Q: What does GGA-PBEsol give for LaPd6Sn4 (space group P-6m2)?
A: The volume per atom is 19.1 A^3/atom.

Q: What does r2SCAN meta-GGA give for ZrTi5C3 (space group C2/m)?
A: The volume per atom is 13.8 A^3/atom.

Task: estimate the r²SCAN+U result for CaBi$_{6}$V$_{4}$O$_{20}$ (space group P$\bar{1}$).
Answer: volume per atom 14.7 A^3/atom

Task: estimate the r2SCAN meta-GGA result for SrCu$_{4}$Ga$_{2}$ (space group I4/mcm).
Answer: volume per atom 16.2 A^3/atom

Task: estimate the r2SCAN meta-GGA result for Ir2GaSn2 (space group P63/mmc).
Answer: volume per atom 19.6 A^3/atom

Q: What does r²SCAN+rVV10 give for the silver manganese bromide AgMnBr4 (space group No. 14)?
A: The volume per atom is 26.6 A^3/atom.

Q: What does r2SCAN meta-GGA give for MgRuB (space group Pnma)?
A: The volume per atom is 12.0 A^3/atom.

Task: estimate the r2SCAN meta-GGA result for Y5S2 (space group C2/c).
Answer: volume per atom 26.2 A^3/atom

Q: What does r²SCAN+rVV10 give for NbRhTe$_{5}$ (space group Cmcm)?
A: The volume per atom is 27.1 A^3/atom.

Q: What does r²SCAN+rVV10 give for Ag$_{2}$CdSiS$_{4}$ (space group Pc)?
A: The volume per atom is 21.9 A^3/atom.

Task: estimate the HSE06 hybrid DFT result for Mg7Ta16AsO48 (space group Fmmm).
Answer: volume per atom 11.5 A^3/atom

Q: What does r²SCAN+rVV10 give for tricadmium silicate (space group P4/nmm)?
A: The volume per atom is 12.8 A^3/atom.

Task: estimate the r²SCAN+rVV10 result for BaAg$_{2}$S$_{2}$ (space group P$\bar{3}$m1).
Answer: volume per atom 23.6 A^3/atom
As measured, BaAg2S2 (P-3m1) has a volume of 23.97 Å³/atom (diffraction).

Task: estimate the r2SCAN meta-GGA result for BaCu$_{2}$Ga (space group R$\bar{3}$m).
Answer: volume per atom 22.5 A^3/atom

Q: What does r2SCAN meta-GGA give for Pd13Ge2 (space group C2/m)?
A: The volume per atom is 14.9 A^3/atom.

Task: estimate the r2SCAN meta-GGA result for MgFe$_{2}$Se$_{4}$ (space group P$\bar{1}$).
Answer: volume per atom 21.8 A^3/atom

Task: estimate the revTPSS result for Cu$_{8}$Si (space group I4/mmm).
Answer: volume per atom 11.3 A^3/atom

Task: estimate the r²SCAN+rVV10 result for Ba2YAlTe5 (space group Cmc21).
Answer: volume per atom 35.5 A^3/atom

Task: estimate the r2SCAN meta-GGA result for inverse Heusler Mn2RuSi (space group F-43m).
Answer: volume per atom 12.2 A^3/atom

Task: estimate the r²SCAN+rVV10 result for Zr$_{4}$BN$_{3}$ (space group R$\bar{3}$m).
Answer: volume per atom 12.6 A^3/atom

Q: What does r2SCAN meta-GGA give for Y$_{11}$FeAl$_{20}$O$_{48}$ (space group F222)?
A: The volume per atom is 10.7 A^3/atom.

Task: estimate the r2SCAN meta-GGA result for Mg$_{5}$Ti$_{13}$O$_{30}$ (space group Pm).
Answer: volume per atom 11.4 A^3/atom

Q: What does r2SCAN meta-GGA give for TaCuGe$_{2}$ (space group P4/nmm)?
A: The volume per atom is 15.1 A^3/atom.

Task: estimate the r2SCAN meta-GGA result for TaIr$_{3}$Al$_{2}$ (space group P4/mmm).
Answer: volume per atom 14.2 A^3/atom